Simulation summary

| Crystal | Space group | System | Method | Calculated minimum direct band gap [eV] | measured |
|---|---|---|---|---|---|
| wurtzite BN | - | - | PBEsol0 | 10.57 | BN (hexagonal layered, P63/mmc): smallest direct gap 6.36 eV (film, 300 K, photocurrent excitation spectroscopy) |
| Pb2 S1 Se1 | - | 2D slab, +2% equibiaxial in-plane strain | DFT-PBEsol | 1.357 | - |
| defect chalcopyrite CdAl2Te4 | I-4 | - | DFT (LDA) | 1.725 | - |
| Sc3GaN4 | C2/m | - | DFT-PBE | 1.306 | - |
| La3 N3 O4 Sn2 | Immm | - | optB88-vdW | 1.625 | - |
| PbSi3C4 | Pmm2 | - | GW (G0W0@PBE) | 1.746 | - |
| Br1 F1 N2 Ti2 | - | 2D slab, +1% equibiaxial in-plane strain | DFT-PBE | 0.568 | - |
| In2GaAlN4 | P-4m2 | - | DFT (LDA) | 0.834 | - |
| rhombohedral LaGaO3 | - | - | hybrid DFT (HSE06) | 5.675 | LaGaO3 (orthorhombic perovskite, Pnma): band gap 4.4 eV |
| Ge1 Si1 | P-3m1 | - | GFN1-xTB (tight binding) | 1.101 | - |
| cubic double perovskite Cs2InSbBr6 | - | - | DFT-PBE | 0.442 | - |
| Cu2InGaO4 | C2/m | +2% uniaxial strain along [001], other dimensions held | r2SCANh+D4 | 1.784 | - |
| InGa2AlP4 | Cm | +1% biaxial strain in the (010) plane | HSE06@PBE | 2.038 | - |
| Cd1 Te1 | - | - | WC | 0.623 | band gap 1.56 eV (zincblende, 300 K) |
| Ge1 Hf1 O6 Zn2 | R3 | at the lattice parameters of Zn2HfSnO6 | HSE06@PBE | 4.453 | - |
| Sr3HfZrO7 | I4mm | on the lattice of Sr3HfTiO7 | mBJ | 4.700 | - |
| Al1 As1 P1 Y1 | R3m | - | GW (G0W0@PBE) | 2.415 | - |
| β-PtO2 | Pnnm | (001) biaxial strain, ε = +2.4% | DFT-PBEsol | 0.771 | - |
| high-temperature clinoenstatite (MgSiO3) | - | uniaxial strain ε = -2% along [001] | PBEsol0 | 7.122 | unstrained MgSiO3 (enstatite, Pbca): band gap 8.8 eV (300 K, normal-incidence specular reflectance) |
| NaHP2O6 | R32 | - | HSE06@PBE | 3.763 | - |
| ZnSnBr6 | - | sheet, on the lattice of ZnGeBr6 | DFT-PBE | 2.004 | - |
| Cd6Se5Te | Cm | +1.6% biaxial strain in the (100) plane | DFT (LDA) | 0.269 | - |
| TaSbO5 | I4mm | at 10 GPa | DFT-PBE | 1.628 | - |
| high quartz (SiO2) | - | (10-10) biaxial strain, ε = +1.5% | DFT-PBEsol | 5.590 | unstrained SiO2 (P42/mnm): optical gap 8.75 eV (single crystal, 290 K, optical absorption threshold) |
| Al2 Ga1 N6 Sc3 | Pmm2 | at the lattice parameters of Sc3Al2InN6 | hybrid DFT (HSE06) | 2.097 | - |
| rutile (TiO2) | - | - | GW (G0W0@PBEsol) | 3.277 | smallest direct gap 3.2 eV (rutile) |
| Mo1 S2 | - | 2D slab, +0.8% in-plane uniaxial strain perpendicular to the shortest lattice vector | hybrid DFT (HSE06) | 2.113 | - |
| Mo1 Se4 W1 | P-6m2 | - | hybrid DFT (HSE06) | 1.881 | Mo1 Se4 W1 (alloy, P63/mmc): smallest direct gap 1.56 eV (optical absorption at room temperature) |
| Cl2 Cs1 K1 | R-3m | at p = 2 GPa | GW (G0W0@PBE) | 7.893 | - |
| O6 Si2 Ti1 | C2 | uniaxial strain ε = +1% along [010] | DFT (r2SCAN) | 4.846 | - |
| Ga1 In2 N5 Sc2 | R3m | - | DFT-PBE | 1.494 | - |
| Br6 Cs2 In1 Li1 | Fm-3m | at p = 1.5 GPa | DFT (r2SCAN) | 2.332 | - |